Simulation summary

r2SCAN+rVV10 run on CaBaPCl (R3m) finished: heat of formation = -1.94 eV per atom
DFT-r2SCAN run on Na2SnF6 (I4/m) finished: high-frequency dielectric constant = 1.71
r2SCAN with independent particles and r2SCAN's gap, at long wavelengths run on sodium hexafluorohafnate (Na2HfF6) (P-31m), gap: own, wavelength: 589, thickness: 500 finished: static refractive index in the independent-particle approximation = 1.46, long-wavelength birefringence in the independent-particle approximation = 0.004
r2SCAN+rVV10 run on CuLi2As (F-43m) finished: computed band gap = 0.98 eV
DFT-HSE06 run on Pd3P2Se6S2 (P-3m1) finished: computed lowest direct bandgap = 2.19 eV
r2SCAN+rVV10 run on CdCl2-type nickel(II) iodide finished: electron band mass = 1.70 m_0
DFT-r2SCAN run on Rh2LaB2C (I4/mmm) finished: intrinsic resistivity at 300 K = 15.6 micro-ohm cm
DFT-r2SCAN run on α-magnesium sulfate (remark: without LO-TO splitting) finished: highest Γ-point phonon frequency = 1276 cm-1; vs measured: MgSO4 (Pnma): highest zone-centre phonon 1256 cm⁻¹ (powder, Raman spectroscopy)